Q: What does GFN1-xTB (tight binding) give for hcp Ir (P63/mmc)?
A: The elastic Debye temperature is 246.3 K.
In the lab, Ir (phase not stated) shows a Debye temperature of 420 K (mostly from low-temperature calorimetry).

Q: What does DFT-PBEsol give for stannic oxide (Pbcn) (on the lattice of PbO2)?
A: The elastic Debye temperature is 445.6 K.
As measured, unstrained SnO2 (P42/mnm) has a Debye temperature of 555 K (single crystal, from elastic constants, from ultrasonic elastic constants).

Task: estimate the DFT-PBEsol result for Co2 Fe1 Ga1 (Fm-3m).
Answer: elastic Debye temperature 491.7 K

Task: estimate the DFT-PBEsol result for L12 Ni<sub>3</sub>Fe.
Answer: elastic Debye temperature 523.8 K
Experimentally, Ni3Fe (phase not stated) has a Debye temperature of 400 K (calorimetric, approximate value, specific heat).

Q: What does DFT (LDA) give for Al2 Cr1 Mn1 (Fm-3m)?
A: The elastic Debye temperature is 541.5 K.

Task: estimate the DFT-PBE result for gamma-nickel.
Answer: elastic Debye temperature 485.8 K
In experiments on it, the Debye temperature is 375 K (fcc, mean value).

Q: What does PBE+D3(BJ) give for cadmoselite (cadmium selenide)?
A: The elastic Debye temperature is 170.3 K.
When it is measured, the Debye temperature is 181 K.

Task: estimate the MACE-MPA-0 (machine-learned potential) result for Al4 As3 P1 (Pc).
Answer: elastic Debye temperature 394.2 K

Task: estimate the DFT-r2SCAN result for marcasite iron disulphide (Pnnm).
Answer: elastic Debye temperature 723.4 K
When FeS2 (Pa-3) is measured, the Debye temperature is 637 K (calorimetric, from liquid-helium-range heat capacity).

Task: estimate the DFT-r2SCAN result for C1 Si7 (P-4m2).
Answer: elastic Debye temperature 711.5 K

Task: estimate the PET-MAD-S 1.6 (machine-learned potential) result for Al1 Ga1 N1 P1 (Pmm2).
Answer: elastic Debye temperature 572.2 K

Task: estimate the DFT-PBEsol result for β-cobalt.
Answer: elastic Debye temperature 529.0 K
When it is measured, the Debye temperature is 410 K (cubic).

Q: What does DFT-r2SCAN give for Al3 As1 P1 Sb1 (Imm2) (on the lattice of Ga3PAsSb)?
A: The elastic Debye temperature is 393.8 K.

Task: estimate the DFT-PBEsol result for Al2 La1 O6 Y1 (P-3m1).
Answer: elastic Debye temperature 516.2 K

Task: estimate the DFT-PBEsol result for Al2 N4 Sc1 Y1 (P-42m).
Answer: elastic Debye temperature 494.1 K

Task: estimate the Stillinger-Weber (force field) result for Cd4 S1 Se1 Te2 (P3m1) (P3m1 order with 30% unlike pairs).
Answer: elastic Debye temperature 225.4 K

Task: estimate the PET-OMat-S (machine-learned potential) result for Al2PAs (Cm).
Answer: elastic Debye temperature 443.3 K

Task: estimate the DFT-PBEsol result for Hf3 N6 Ti2 Zr1 (P-1) (remark: doubtful: it relaxed to a cell whose proportions differ from the given one's by over 8%).
Answer: elastic Debye temperature 609.3 K

Q: What does r2SCAN+rVV10 give for Al3 As2 P1 (I-4m2)?
A: The elastic Debye temperature is 444.9 K.

Q: What does DFT (LDA) give for Al1 Ga2 O6 Sc1 (R3)?
A: The elastic Debye temperature is 685.7 K.

Task: estimate the DFT-PBE result for wurtzite indium(III) phosphide (P6<sub>3</sub>mc).
Answer: elastic Debye temperature 288.9 K
Measurements on InP (F-43m) find a Debye temperature of 420 K.

Q: What does PET-OMat-S (machine-learned potential) give for hcp Li (P63/mmc)?
A: The elastic Debye temperature is 337.3 K.
When it is measured, the Debye temperature is 355 K (hcp, calorimetric, low-temperature limit).

Task: estimate the DFT-PBEsol result for Sc2GeSiO7 (Cm).
Answer: elastic Debye temperature 570.9 K

Q: What does DFT-PBE give for GaAlSb2 (P-4m2)?
A: The elastic Debye temperature is 265.3 K.